[PET-OMat-S+D3(BJ) (machine-learned potential)] ordered Ga0.5Al0.5N (space group Pm), +1.5% biaxial strain in the (100) plane: energy relative to the unstrained structure = 6.454 meV/atom, ⟨σ∥⟩ (tension positive) = 7.591 GPa
[HSE06@PBE] ordered Si0.5Ge0.5 (space group I-4m2), -2.4% biaxial strain in the (001) plane, other dimensions held: computed band gap = 0.87 eV [experiment: Si0.5Ge0.5 (alloy, amorphous): optical gap 1.45 eV (film, hydrogenated a-Si,Ge:H, about 50 at.% Ge, glow discharge, Tauc plot)]
[PBEsol] Sr2TiNbO6 (space group P4/mmm), +0.8% uniaxial strain along [001]: average lateral strain = -0.149 %
[r²SCAN] Li3BiNi2O6 (space group C2/m): total magnetic moment per atom = 0.33 μ_B/atom
[PBE] niobium diselenide, two-dimensional (2D) nanosheet, +1.5% biaxial strain in its plane: lowest ω_opt(Γ) (< 0 if imaginary) = 120.6 cm-1
[HSE06] InB2As3 (space group P3m1): computed band gap = 0.00 eV
[HSE06] ordered Hf0.5Zr0.5I4 (space group P2): computed band gap = 2.62 eV
[PBE] diamond-cubic Ge (space group Fd-3m) (remark: without LO-TO splitting): highest phonon wavenumber at q = 0 (without LO–TO splitting) = 277 cm-1 [experiment: highest zone-centre phonon 300.7 cm⁻¹ (diamond, single crystal, 298 K, Raman scattering)]
[r²SCAN] MnCoF4 (space group P-4m2): total magnetic moment per atom = 0.00 μ_B/atom
[r²SCAN] c-zirconia: computed minimum direct band gap = 4.357 eV [experiment: ZrO2 (monoclinic, P21/c): smallest direct gap 5.3 eV (electron energy loss spectroscopy)]
[SevenNet-0 (machine-learned potential)] ordered CoNiGe0.5Si1.5 (space group Pm) (remark: without LO-TO splitting): highest phonon wavenumber at q = 0 (without LO–TO splitting) = 374 cm-1
[PBE] HgZnGaP2 (space group P2/m): mass per unit volume = 6.789 g/cm3, mean nearest-neighbor separation = 2.552 Å, unit-cell edge length a = 5.289 Å, b lattice parameter = 3.494 Å, unit-cell parameter c = 5.444 Å, conventional unit cell angle β = 104.8 °